First-principles data

When GaFe [P-3m1] is calculated with the learned potential PET-OMATPES, at its own relaxed structure and not DFT's, the MLIP-relaxed volume is 13.86 Å³ per atom, the formation energy from a machine learning potential at its own optimized geometries is -0.048 eV per atom and the energy relative to competing phases from a machine-learning potential at its own optimized geometries is 72 meV per atom. Experimentally, GaFe (R-3m) has a volume of 13.33 Å³/atom (diffraction). We ran the learned potential PET-OMATPES, at its own relaxed structure and not DFT's on Ni2Ba7C12 [P-3] and found that its MLIP-relaxed volume is 20.99 Å³ per atom, its formation energy from a machine learning potential at its own optimized geometries is -0.249 eV per atom and its energy relative to competing phases from a machine-learning potential at its own optimized geometries is -43 meV per atom. When ZrSi2N4 [P2_1] is calculated with the learned potential PET-MAD, at its own relaxed structure and not DFT's, the MLIP-relaxed volume is 11.47 Å³ per atom, the formation energy from a machine learning potential at its own optimized geometries is -1.275 eV per atom and the energy relative to competing phases from a machine-learning potential at its own optimized geometries is 180 meV per atom. When Au7Nb [Pmmm] is calculated with the learned potential PET-MAD, at its own relaxed structure and not DFT's, the MLIP-relaxed volume is 17.87 Å³ per atom, the formation energy from a machine learning potential at its own optimized geometries is 0.000 eV per atom and the energy relative to competing phases from a machine-learning potential at its own optimized geometries is 57 meV per atom. When Y2Ge3N4 [P-42_1m] is calculated with the learned potential PET-MAD, at its own relaxed structure and not DFT's, the MLIP-relaxed volume is 15.30 Å³ per atom, the formation energy from a machine learning potential at its own optimized geometries is -0.789 eV per atom and the energy relative to competing phases from a machine-learning potential at its own optimized geometries is 152 meV per atom. We ran the learned potential PET-MAD, at its own relaxed structure and not DFT's on SnInNb2 [P2_1] and found that its MLIP-relaxed volume is 20.46 Å³ per atom, its formation energy from a machine learning potential at its own optimized geometries is 0.019 eV per atom and its energy relative to competing phases from a machine-learning potential at its own optimized geometries is 198 meV per atom. When VRuO4 [Cmcm] is calculated with the learned potential PET-OMATPES, at its own relaxed structure and not DFT's, the MLIP-relaxed volume is 12.27 Å³ per atom, the formation energy from a machine learning potential at its own optimized geometries is -1.813 eV per atom and the energy relative to competing phases from a machine-learning potential at its own optimized geometries is 63 meV per atom. When Ti5As3 [P4/nmm] is calculated with the learned potential PET-MAD, at its own relaxed structure and not DFT's, the MLIP-relaxed volume is 16.39 Å³ per atom, the formation energy from a machine learning potential at its own optimized geometries is -0.946 eV per atom and the energy relative to competing phases from a machine-learning potential at its own optimized geometries is 92 meV per atom. When Y2SrO4 [P2/m] is calculated with the learned potential PET-MAD, at its own relaxed structure and not DFT's, the MLIP-relaxed volume is 17.02 Å³ per atom, the formation energy from a machine learning potential at its own optimized geometries is -3.476 eV per atom and the energy relative to competing phases from a machine-learning potential at its own optimized geometries is 169 meV per atom. Experimentally, Y2SrO4 (Pnma) has a volume of 14.58 Å³/atom (diffraction). We ran the learned potential PET-MAD, at its own relaxed structure and not DFT's on ZrCaSr3O6 [R-3c] and found that its MLIP-relaxed volume is 15.30 Å³ per atom, its formation energy from a machine learning potential at its own optimized geometries is -3.272 eV per atom and its energy relative to competing phases from a machine-learning potential at its own optimized geometries is 45 meV per atom. We ran the learned potential PET-MAD, at its own relaxed structure and not DFT's on YF3 [P63/m] and found that its MLIP-relaxed volume is 13.39 Å³ per atom, its formation energy from a machine learning potential at its own optimized geometries is -4.491 eV per atom and its energy relative to competing phases from a machine-learning potential at its own optimized geometries is 16 meV per atom. As measured, YF3 (Pnma) has a volume of 11.95 Å³/atom (diffraction) and a formation enthalpy of -1718 kJ/mol (at 298 K). We ran the learned potential PET-MAD, at its own relaxed structure and not DFT's on ScAs3S6 [C2/m] and found that its MLIP-relaxed volume is 22.93 Å³ per atom, its formation energy from a machine learning potential at its own optimized geometries is -0.564 eV per atom and its energy relative to competing phases from a machine-learning potential at its own optimized geometries is 106 meV per atom. When In2MgSrO5 [P6_3/mmc] is calculated with the learned potential PET-MAD, at its own relaxed structure and not DFT's, the MLIP-relaxed volume is 13.22 Å³ per atom, the formation energy from a machine learning potential at its own optimized geometries is -2.167 eV per atom and the energy relative to competing phases from a machine-learning potential at its own optimized geometries is 247 meV per atom. When RbN2 [Cmcm] is calculated with the learned potential PET-MAD, at its own relaxed structure and not DFT's, the MLIP-relaxed volume is 20.30 Å³ per atom, the formation energy from a machine learning potential at its own optimized geometries is -0.172 eV per atom and the energy relative to competing phases from a machine-learning potential at its own optimized geometries is 40 meV per atom. When BiTiSiO5 [Pna21] is calculated with the learned potential PET-MAD, at its own relaxed structure and not DFT's, the MLIP-relaxed volume is 14.70 Å³ per atom, the formation energy from a machine learning potential at its own optimized geometries is -2.555 eV per atom and the energy relative to competing phases from a machine-learning potential at its own optimized geometries is 126 meV per atom. We ran the learned potential PET-MAD, at its own relaxed structure and not DFT's on HfLaAsO6 [P2_1/m] and found that its MLIP-relaxed volume is 12.56 Å³ per atom, its formation energy from a machine learning potential at its own optimized geometries is -2.887 eV per atom and its energy relative to competing phases from a machine-learning potential at its own optimized geometries is 120 meV per atom.